Simulation summary

At the DFT (LDA) level, sulfur (space group P3_121) shows a compression modulus of 23 GPa. In the lab, S (orthorhombic, Fddd) shows a bulk modulus of 7.7 GPa.
According to SevenNet-0 (machine-learned potential), C15 ZrFe2 (space group Fd-3m) has a compression modulus of 147 GPa. Measurements on it find a bulk modulus of 148.2 GPa (longitudinal and transverse sound velocities).
According to DFT (PBEsol), AlSc5N6 (space group C2/m) has a compression modulus of 217 GPa.
At the PET-OMat-S (machine-learned potential) level, strontium hafnate (space group Pm-3m) (fixed SrRuO3 cell) shows a compression modulus of 273 GPa.
According to PET-MAD-S 1.6+D3(BJ) (machine-learned potential), Zn3CdS4 (space group P3m1) has a compression modulus of 73 GPa.
According to MACE-MPA-0 (machine-learned potential), Gd2GaAlO6 (space group Cm) has a compression modulus of 140 GPa.
According to GFN1-xTB (tight binding), SiGe (space group Imm2) has a compression modulus of 71 GPa.
At the EAM (force field) level, PdCoFe2 (space group R3m) shows a compression modulus of 147 GPa.
At the PET-MAD-S 1.6+D3(BJ) (machine-learned potential) level, mercury telluride (space group P3_221) shows a compression modulus of 20 GPa. Measurements on HgTe (F-43m) find a bulk modulus of 45.5 GPa.
According to MACE-MPA-0 (machine-learned potential), TiHf2C2N (space group P3m1) has a compression modulus of 266 GPa.
At the DFT (PBEsol) level, AgNaSe (space group P4/nmm) shows a compression modulus of 40 GPa.
At the AM05 level, Hg2MgTe3 (space group P3m1) shows a compression modulus of 38 GPa.
According to vdW-DF, LiNa3Br4 (space group P-43m) has a compression modulus of 15 GPa.
At the DFT (PBE) level, In4Au (space group I4/mmm) shows a compression modulus of 40 GPa.
At the DFT (PBEsol) level, CrZrN2 (space group P4/mmm) shows a compression modulus of 246 GPa.
At the SevenNet-0 (machine-learned potential) level, Sn2CuPd (space group P-3m1) shows a compression modulus of 90 GPa.